First-principles data

r2SCAN predicts that Ge3 Si1 Ti2 (100) [C2] (t_film = 8.6 Å) has a calculated band gap of 0.00 eV.

PW91 predicts that BaSrO2 [P4/mmm] has a calculated band gap of 2.20 eV.

In experiments on bulk NiSi (Pnma), the band gap is 0 eV (a metal, no gap). RPBE predicts that the (001) surface of MnP-type NiSi [Pnma] (5.6 Å film) has a calculated band gap of 0.00 eV.

PBEsol predicts that lithium iron(III) oxide [I41/amd] has a calculated band gap of 0.00 eV.